Calculated properties

MnP-type PtSi, P = 1.5 GPa; WC; density of states within about 0.2 eV of the Fermi level: 0.229 states/eV per atom
Al2C2Cr3Ti (P3m1, no. 156); PBEsol; density of states within about 0.2 eV of the Fermi level: 0.594 states/eV per atom
C5Hf2WZr2 (R-3m, no. 166), +1% (0001) biaxial strain, out-of-plane dimension fixed; PET-OMAD-S (machine-learned potential); energy relative to the unstrained cell: 4.324 meV/atom; mean in-plane stress, positive in tension: 5.699 GPa
C2CrMo (R-3m, no. 166), (0001) in-plane biaxial strain of -1%; PBE; volume: 9.5 Å³ per atom
cubic AgBiBr6Cs2, uniaxial strain ∥ [111]: -2.25%; PBEsol (remark: without LO-TO splitting); highest zone-center phonon: 177 cm⁻¹; vs observed: unstrained AgBiBr6Cs2 (Fm-3m): highest zone-centre phonon = 177.3 cm⁻¹ (single crystal, multi-wavelength Raman spectroscopy)
O2SnSr (R3m, no. 160); PBE (remark: without LO-TO splitting); highest zone-center phonon: 476 cm⁻¹
B1 PbTe, P = 0.5 GPa; HSE06@PBE; calculated band gap: 0.97 eV; vs observed: PbTe (rock salt, Fm-3m) at ambient pressure: band gap = 0.19 eV (4 K, earlier experiment)
Hg2SeTe (P3m1, no. 156); SevenNet-0 (machine-learned potential); volume: 34.0 Å³ per atom